Simulation summary

- trigonal ZnHgSeTe (P3m1), -1.5% biaxial strain parallel to (001): rev-vdW-DF2 calculated band gap 0.00 eV
- rhombohedral HfSeH2 (R3m): GW (G₀W₀@HSE06) calculated band gap 1.51 eV
- rhombohedral SrSi2 (R-3m): HISS calculated band gap 0.00 eV [measured: SrSi2 (P4332): band gap 0.04 eV (polycrystal, electrical transport)]
- rhombohedral Sn5Ge2Si3 (R3m), 3 GPa: OFR2 calculated band gap 0.00 eV
- Na3AuO (Pm-3m): WC calculated band gap 0.98 eV
- cubic MnZn3Se4 (P-43m): PBEsol+DMFT calculated band gap 1.76 eV
- orthorhombic BeSiN2, 2.5 GPa: DFT-PBEsol calculated band gap 4.95 eV
- Ca5S4Se (I4/mmm): DFT-HSE06 calculated band gap 3.28 eV
- Ag2Al2STeSe2 (C2): DD-r²SCANH calculated band gap 2.73 eV
- tetragonal VPt4 (I4/m): DFT-HSE06 calculated band gap 0.00 eV
- rhombohedral CaAgSeCl (R-3m), +1.5% biaxial strain parallel to (0001): TASK calculated band gap 2.86 eV
- CuGa3P2Te2 (P-4m2), on the lattice of CuGa3P2Se2: r²SCANh calculated band gap 1.04 eV
- rhombohedral Sc3In2Al2N7 (R-3m), -1% biaxial strain parallel to (0001): DFT-PBEsol calculated band gap 0.53 eV
- Cu2ZnSiS4 (Pmn21), +2.25% uniaxial strain along [001]: AM05 calculated band gap 1.59 eV [measured: unstrained Cu2ZnSiS4 (orthorhombic, wurtzite-derived, Pmn21): band gap 3.25 eV]
- orthorhombic MgYNO (Pmc2_1), in the unit cell of MgLaNO: DFT-HSE06 calculated band gap 2.63 eV
- trigonal NaCaLuF6 (P3): DD-r²SCANH calculated band gap 13.08 eV
- monoclinic RbK3N4F2 (Cm), 10 GPa: r²SCAN+SOC calculated band gap 0.00 eV
- orthorhombic Y3BiO4Se2 (Amm2): DD-PBE0 calculated band gap 2.65 eV
- monoclinic Pb2Sn2Te2SSe (Cm): DFT-HSE06 calculated band gap 0.67 eV
- tetragonal NbIr2Cu (P4/mmm): OFR2 calculated band gap 0.00 eV
- monoclinic CsKLi2Sn2S4 (Cm): DFT-HSE06 calculated band gap 1.97 eV
- MgHfBi (P4/nmm): HISS calculated band gap 0.00 eV
- tetragonal ScGa2AlN4 (P-42m), -2.4% biaxial strain parallel to (100), zero out-of-plane strain: mTASK calculated band gap 3.91 eV
- monoclinic Sn3O4 (P2_1/c), +3.6% biaxial strain parallel to (100): r²SCAN+rVV10 calculated band gap 2.25 eV [measured: Sn3O4 (P21/c): band gap 2.61 eV (nanostructure, diffuse reflectance)]
- ZrSiSe (P4/nmm): DFT-HSE06 calculated band gap 0.00 eV
- hexagonal close-packed Ru, uniaxial strain ε = +3% along [0001]: DFT-HSE06 calculated band gap 0.00 eV [measured: unstrained Ru (P63/mmc): band gap 0 eV (a metal, no gap)]
- orthorhombic Al2InGaPSb3 (Amm2): HISS+SOC (remark: doubtful: so small a gap may close between the k-points) calculated band gap 0.06 eV
- Zr2Pt2GeC (R3m): DFT-HSE06 calculated band gap 0.75 eV
- Cd2Mg3ZnTe6 (P1): DFT-HSE06 calculated band gap 2.48 eV
- tetragonal Ti3Si4 (I4/mmm): DFT-HSE06 calculated band gap 0.00 eV
- RbNa2CuO2 (Pnnm): optB88-vdW calculated band gap 1.59 eV
- cubic NbRu3 (Pm-3m), in the unit cell of NbNi3: DFT-HSE06 calculated band gap 0.00 eV [measured: unstrained NbRu3 (phase not stated): band gap 0 eV (a metal, no gap)]